First-principles data

In2Al2AsSb3 [Pmm2] was studied in DFT-PBEsol, where its average volume per atom equals 30.1 Å³/atom.
Sr$_{2}$BiTaO$_{6}$ [No. 38] (at 3 GPa) was studied in PET-MAD-S 1.6 (machine-learned potential), where its average volume per atom equals 15.7 Å³/atom.
Within PET-MAD-S 1.6 (machine-learned potential), ordered W$_{0.6}$Mo$_{0.4}$ [No. 12] is found to have an average volume per atom of 15.9 Å³/atom.
Within SevenNet-l3i5 (machine-learned potential), Sr2HfRuO6 [I4/m, no. 87] (uniaxial strain ε = -2.4% along [110]) is found to have an average volume per atom of 13.0 Å³/atom.
Within PBE+D3(BJ), Pb2CGe [P63mc] is found to have an average volume per atom of 25.5 Å³/atom.
Within DFT-PBE, Y$_{3}$LaO$_{6}$ [No. 146] is found to have an average volume per atom of 15.4 Å³/atom.
SrCaSbI [No. 47] was studied in DFT (LDA), where its average volume per atom equals 33.1 Å³/atom.
Within DFT-PBE, Sc$_{3}$Ga$_{2}$AlN$_{6}$ [No. 8] (-0.8% biaxial strain in the (100) plane) is found to have an average volume per atom of 12.6 Å³/atom.
Within MACE-MPA-0 (machine-learned potential), ordered LiTa$_{0.5}$Nb$_{0.5}$O$_{3}$ [No. 5] (-2.25% biaxial strain in the (001) plane) is found to have an average volume per atom of 12.1 Å³/atom.
Y2Sc3GaN6 [C2/m] was studied in PET-OMAD-S+D3(BJ) (machine-learned potential), where its average volume per atom equals 11.7 Å³/atom.
When unstrained CoSi2 (Fm-3m) is measured, the volume is 12.87 Å³/atom (diffraction). Within GFN1-xTB (tight binding), fluorite-type cobalt disilicide [No. 225] (-0.8% biaxial strain in the (110) plane) is found to have an average volume per atom of 13.6 Å³/atom.
ordered Mg$_{0.5}$Hg$_{0.5}$S [No. 115] was studied in r²SCAN+D4, where its average volume per atom equals 24.0 Å³/atom.
Within GFN1-xTB (tight binding), GaAl3As4 [Amm2] (+3% uniaxial strain along [100]) is found to have an average volume per atom of 22.5 Å³/atom.
Within MACE-MPA-0 (machine-learned potential), HfVO4 [P-421m] (-2% biaxial strain in the (001) plane) is found to have an average volume per atom of 11.3 Å³/atom.
BaSrZr2O6 [Pmm2] was studied in DFT-PBE, where its average volume per atom equals 14.9 Å³/atom.
Experiment gives unstrained Ta2O5 (Pmmm) a volume of 12.73 Å³/atom (diffraction). Within MACE-MPA-0+D3(BJ) (machine-learned potential), Ta2O5 [Cmmm] (+1.6% biaxial strain in the (001) plane) is found to have an average volume per atom of 14.5 Å³/atom.